Calculated properties

Substitutional Si on the As site in Zn₄Li₄As₃P in No. 215 (substitution level 1/6) was studied in DFT-PBEsol, where its computed widest DOS gap near the Fermi level EF equals 0.562 eV and its computed energy of the lowest unoccupied state relative to the highest occupied state equals 0.000 eV.
Measurements on BiSbSe2Te (alloy, R-3m) find a band gap of 0.16 eV (300 K, onset of infrared transmittance). Within PBE0@PBE, BiSbSe₂Te in No. 8 is found to have a computed widest DOS gap near the Fermi level EF of 1.507 eV and a computed energy of the lowest unoccupied state relative to the highest occupied state of 1.507 eV.
In the lab, MgTe (P63mc) shows a band gap of 3.49 eV (β, wurtzite, direct). Within HSEsol, wurtzite MgTe is found to have a computed widest DOS gap near the Fermi level EF of 3.078 eV and a computed energy of the lowest unoccupied state relative to the highest occupied state of 3.078 eV.
Within DFT-PBEsol, SiGeN₂O in No. 4 is found to have a computed widest DOS gap near the Fermi level EF of 3.799 eV and a computed energy of the lowest unoccupied state relative to the highest occupied state of 3.799 eV.
In the lab, ZnO (P63mc) shows a band gap of 3.37 eV (wurtzite, bulk). ZnO was studied in PBEsol+U, where its computed widest DOS gap near the Fermi level EF equals 1.214 eV and its computed energy of the lowest unoccupied state relative to the highest occupied state equals 1.214 eV.
As measured, undoped SiC (2H, P63mc) has a band gap of 3.3 eV (indirect). Within HSE06@PBE, Ge substituting for C in 2H-SiC in P63mc (1 in 18) is found to have a computed widest DOS gap near the Fermi level EF of 2.439 eV and a computed energy of the lowest unoccupied state relative to the highest occupied state of 2.439 eV.
Within DFT-HSE06, neutral interstitial C in CuKH₃ in No. 140 (30-site supercell) (remark: doubtful) is found to have a computed widest DOS gap near the Fermi level EF of 0.723 eV.
Experiment gives undoped BiSCl (Pnma) a band gap of 1.9 eV (powder). Within r2SCAN+D3(BJ), substitutional P on the S site in demicheleite-(Cl) (BiSCl) in No. 62 (substitution level 1/8) is found to have a computed widest DOS gap near the Fermi level EF of 1.563 eV and a computed energy of the lowest unoccupied state relative to the highest occupied state of 0.000 eV.
TaK₂SbO₆ in No. 123 was studied in DFT-PBEsol, where its computed widest DOS gap near the Fermi level EF equals 0.706 eV and its computed energy of the lowest unoccupied state relative to the highest occupied state equals 0.706 eV.
Within rev-vdW-DF2, Ga₂SeS in No. 187 is found to have a computed widest DOS gap near the Fermi level EF of 0.958 eV and a computed energy of the lowest unoccupied state relative to the highest occupied state of 0.958 eV.
Measurements on AlH3 (R-3c) find an optical gap of 3.72 eV (powder, UV-vis diffuse reflectance absorption edge). γ-AlH₃ was studied in DFT-PBEsol, where its computed widest DOS gap near the Fermi level EF equals 3.000 eV and its computed energy of the lowest unoccupied state relative to the highest occupied state equals 3.000 eV.
A neutral S vacancy (site 1 of 6) in MgZn5S6 in Cm (36-atom cell) was studied in B3LYP, where its computed widest DOS gap near the Fermi level EF equals 3.514 eV and its computed energy of the lowest unoccupied state relative to the highest occupied state equals 3.514 eV.
Neutral antisite Hf on the Zr sublattice in ZrHfO₄ in No. 119 (30-site supercell) was studied in DFT-HSE06, where its computed widest DOS gap near the Fermi level EF equals 5.789 eV and its computed energy of the lowest unoccupied state relative to the highest occupied state equals 5.789 eV.
Within DFT-PBEsol, substitutional Si on the B site in calcite-type AlBO₃ (substitution level 1/8) is found to have a computed widest DOS gap near the Fermi level EF of 4.245 eV and a computed energy of the lowest unoccupied state relative to the highest occupied state of 0.825 eV.
Within DFT-PBE, RbCsH₂ in No. 166 is found to have a computed widest DOS gap near the Fermi level EF of 2.520 eV and a computed energy of the lowest unoccupied state relative to the highest occupied state of 2.520 eV.
Within PBE+D3(BJ), a neutral Bi-on-Te antisite (next to 2 Bi and 1 Sb) in a sheet of BiSbTe3 (20-atom cell) (remark: doubtful) is found to have a computed widest DOS gap near the Fermi level EF of 0.710 eV.
When Si3N4 (Fd-3m) is measured, the band gap is 4.8 eV (c (cubic)). Within DFT-HSE06, gamma-Si₃N₄ in No. 227 is found to have a computed widest DOS gap near the Fermi level EF of 4.766 eV and a computed energy of the lowest unoccupied state relative to the highest occupied state of 4.766 eV.
A neutral Na vacancy (site 3 of 3) in ReNa₅O₆ in No. 12 (36-site supercell) was studied in rSCAN, where its computed widest DOS gap near the Fermi level EF equals 2.268 eV and its computed energy of the lowest unoccupied state relative to the highest occupied state equals 0.000 eV.
Within PBE0, 2H-InCuO₂ is found to have a computed widest DOS gap near the Fermi level EF of 2.504 eV and a computed energy of the lowest unoccupied state relative to the highest occupied state of 2.504 eV.
Within DFT-PBE, substitutional Sn on the Bi site in BiNbLi₂O₆ in No. 148 (substitution level 1/4) is found to have a computed widest DOS gap near the Fermi level EF of 1.238 eV and a computed energy of the lowest unoccupied state relative to the highest occupied state of 0.000 eV.
Within DFT-HSE06, substitutional Eu on the Lu site (site 2 of 2) in VNbLu₂O₈ in No. 82 (substitution level 1/4) (remark: doubtful) is found to have a computed widest DOS gap near the Fermi level EF of 3.505 eV.
Within rSCAN, neutral interstitial F in Al₃Ga₂As₅ in No. 8 (30-site supercell) is found to have a computed widest DOS gap near the Fermi level EF of 1.401 eV and a computed energy of the lowest unoccupied state relative to the highest occupied state of 0.000 eV.
Zn₃S₂Se in No. 156 was studied in PBE0, where its computed widest DOS gap near the Fermi level EF equals 3.132 eV and its computed energy of the lowest unoccupied state relative to the highest occupied state equals 3.132 eV.
Within HSEsol, ScInN2 in P3m1 (under -2% of biaxial strain in the (0001) plane) is found to have a computed widest DOS gap near the Fermi level EF of 2.457 eV and a computed energy of the lowest unoccupied state relative to the highest occupied state of 2.457 eV.